Calculated properties

We ran HSE06@PBE on the neutral point defect O_i in LiH2OBr (Cmcm, orthorhombic) (simulation box of 40 atoms) and found that its theoretical largest energy gap near the Fermi level is 4.547 eV and its theoretical energy gap between occupied and unoccupied states is 4.547 eV.
When CaHgOS (P6_3mc, hexagonal) (+1.6% biaxial strain in the (0001) plane, indexed on the ordered cell) is calculated with HSE06+D3(BJ), the theoretical largest energy gap near the Fermi level is 1.857 eV and the theoretical energy gap between occupied and unoccupied states is 1.857 eV.
We ran optB88-vdW on Ge3Si5 (Pm) and found that its theoretical largest energy gap near the Fermi level is 0.426 eV and its theoretical energy gap between occupied and unoccupied states is 0.426 eV.
When rutile HfO2 is calculated with HSE06@PBE, the theoretical largest energy gap near the Fermi level is 5.730 eV and the theoretical energy gap between occupied and unoccupied states is 5.730 eV. Experimentally, HfO2 (monoclinic, P21/c) has a band gap of 5.7 eV.
We ran PBEsol on Rb2MoAgCl6 (Fm-3m) and found that its theoretical largest energy gap near the Fermi level is 0.757 eV and its theoretical energy gap between occupied and unoccupied states is 0.757 eV.
We ran HSE06@PBE on the neutral point defect V_O (site 2 of 4) in Mg5ZnO6 (P-6m2, hexagonal) (simulation box of 36 atoms) and found that its theoretical largest energy gap near the Fermi level is 2.478 eV and its theoretical energy gap between occupied and unoccupied states is 1.587 eV.
We ran HSE06@PBE on the point defect Pt_Na in thenardite (Na2SO4) (1 in every 8 substituted) and found that its theoretical largest energy gap near the Fermi level is 2.882 eV, its theoretical energy gap between occupied and unoccupied states is 2.882 eV, its net μ_spin per cell is 1 Bohr magnetons and its largest single-site spin moment (m_max) is 0.748 Bohr magnetons.
We ran HSE06 on the neutral point defect V_Zn in defect chalcopyrite ZnIn2Se4 ((001)-oriented, in-plane biaxial strain of -1%, supercell size 35 atoms) and found that its theoretical largest energy gap near the Fermi level is 1.350 eV, its theoretical energy gap between occupied and unoccupied states is 0.080 eV and its largest single-site spin moment (m_max) is 0.230 Bohr magnetons. Measurements on undoped ZnIn2Se4 (I-4) find a band gap of 1.82 eV.
When the neutral point defect V_Se (site 2 of 3) in As2Se3 (C2/m, monoclinic) (simulation box of 30 atoms) is calculated with HSE06@PBE, the theoretical largest energy gap near the Fermi level is 0.959 eV and the theoretical energy gap between occupied and unoccupied states is 0.959 eV. Experimentally, undoped As2Se3 (amorphous) has an optical gap of 1.8 eV (300 K, optical absorption).
We ran r2SCAN+rVV10 on Ga3AlAs2P2 (P1, triclinic) and found that its theoretical largest energy gap near the Fermi level is 1.650 eV and its theoretical energy gap between occupied and unoccupied states is 1.650 eV.
We ran r2SCAN+D4 on the neutral point defect Cu_i in beta-K2CO3 (simulation box of 36 atoms) and found that its theoretical largest energy gap near the Fermi level is 1.476 eV and its theoretical energy gap between occupied and unoccupied states is 1.054 eV.
We ran PBEsol on InGa5P6 (P3m1) and found that its theoretical largest energy gap near the Fermi level is 0.850 eV and its theoretical energy gap between occupied and unoccupied states is 0.850 eV.
We ran HSE06 on In2Al2P3Bi (Pm, monoclinic) and found that its theoretical largest energy gap near the Fermi level is 0.818 eV and its theoretical energy gap between occupied and unoccupied states is 0.818 eV.
When ordered Cd0.75Zn0.25S (P1, triclinic) is calculated with PBE, the theoretical largest energy gap near the Fermi level is 1.362 eV and the theoretical energy gap between occupied and unoccupied states is 1.362 eV.
When the neutral point defect V_Se (site 2 of 7) in W3MoSSe7 (P3m1, trigonal) (simulation box of 36 atoms) is calculated with PBE0@PBE, the theoretical largest energy gap near the Fermi level is 1.698 eV and the theoretical energy gap between occupied and unoccupied states is 1.698 eV.
When ordered W0.5Mo0.5Se2 (P-6m2, hexagonal) is calculated with HSE06@PBE, the theoretical largest energy gap near the Fermi level is 1.248 eV and the theoretical energy gap between occupied and unoccupied states is 1.248 eV. Experiment gives W0.5Mo0.5Se2 (monolayer, P63/mmc) an optical gap of 1.63 eV (monolayer, 12 K, photoluminescence).
We ran HSEsol on ordered RbTe0.5S0.5 (P3, trigonal) and found that its theoretical largest energy gap near the Fermi level is 1.810 eV and its theoretical energy gap between occupied and unoccupied states is 1.810 eV.
We ran AM05 on alpha-Ge3N4 and found that its theoretical largest energy gap near the Fermi level is 2.077 eV and its theoretical energy gap between occupied and unoccupied states is 2.077 eV.
When a neutral Ge-on-Si antisite (site 2 of 3) in Ge7Si3 (R3m) (30-atom cell) is calculated with PBE0@PBE, the theoretical largest energy gap near the Fermi level is 1.556 eV and the theoretical energy gap between occupied and unoccupied states is 1.556 eV.
We ran PBE0@PBE on the point defect Si_Sb in Li3SbS3 (R-3, rhombohedral) (1 in every 4 substituted) (remark: doubtful) and found that its theoretical largest energy gap near the Fermi level is 2.035 eV.
We ran PBE on MgHfTa2O8 (P2) and found that its theoretical largest energy gap near the Fermi level is 3.902 eV and its theoretical energy gap between occupied and unoccupied states is 3.902 eV.
We ran SCAN on ordered In0.75Ga0.25P (P3m1, trigonal) and found that its theoretical largest energy gap near the Fermi level is 0.686 eV and its theoretical energy gap between occupied and unoccupied states is 0.686 eV. Experimentally, In0.75Ga0.25P (P63mc) has a band gap of 1.6 eV (nanostructure, 10 K, photoluminescence assigned to band-to-band emission).
We ran HSE06 on the neutral point defect V_As (site 1 of 4) in ordered Ga0.75Al0.25As (P3m1, trigonal) (simulation box of 32 atoms) and found that its theoretical largest energy gap near the Fermi level is 0.404 eV and its theoretical energy gap between occupied and unoccupied states is 0.000 eV. As measured, Ga0.75Al0.25As (alloy, F-43m) has a band gap of 1.81 eV (film, 300 K, direct, reflectivity).
When the neutral point defect V_Hg in ordered Hg0.5Zn0.5S (P3m1, trigonal) (simulation box of 36 atoms) is calculated with PBE, the theoretical largest energy gap near the Fermi level is 0.723 eV and the theoretical energy gap between occupied and unoccupied states is 0.000 eV.